DFT results

When rock-salt gallium phosphide in Fm-3m is calculated with PET-OMat-S (machine-learned potential), the cell volume per atom is 17.2 Å³ per atom. Experimentally, GaP (F-43m) has a volume of 20.24 Å³/atom (diffraction).

When niobium is calculated with PW91, the cell volume per atom is 18.0 Å³ per atom. In experiments on Nb (Im-3m), the volume is 18.07 Å³/atom (diffraction).

We ran r2SCAN on RuRh in C2 (pressurized to 8 GPa) and found that its cell volume per atom is 13.3 Å³ per atom.

When Y₂Fe₅Co₁₂ in R-3m is calculated with PBE, the cell volume per atom is 12.9 Å³ per atom.

When demicheleite-(Br) (BiSBr) in Pnma (-1% biaxial strain in the (010) plane) is calculated with r²SCAN+D4, the cell volume per atom is 27.2 Å³ per atom. Experiment gives unstrained BiSBr (Pnma) a volume of 26.00 Å³/atom (diffraction).

We ran PET-OMat-S (machine-learned potential) on Ti₂AlGaO₆ in R3 ((0001) plane strained biaxially by +3%) and found that its cell volume per atom is 10.6 Å³ per atom.

When Pb₂CaI₆ in P3m1 is calculated with LDA, the cell volume per atom is 38.7 Å³ per atom.

We ran PET-MAD-S 1.6 (machine-learned potential) on Ag₂ClBr in Imma ((001) plane strained biaxially by +2.4%) and found that its cell volume per atom is 23.1 Å³ per atom.

When hcp Tm in P63/mmc (-2% uniaxial strain along [11-20]) is calculated with PBEsol, the cell volume per atom is 30.7 Å³ per atom. Measurements on unstrained Tm (P63/mmc) find a volume of 30.27 Å³/atom (diffraction).

We ran EAM (force field) on Ta₂CuAl₅ in P4/mmm and found that its cell volume per atom is 16.1 Å³ per atom.

When MgZnSSe in P3m1 ((0001) plane strained biaxially by +2%) is calculated with PBE, the cell volume per atom is 24.0 Å³ per atom.

We ran MACE-MPA-0 (machine-learned potential) on Al3Te4 in Fd-3m and found that its cell volume per atom is 28.3 Å³ per atom.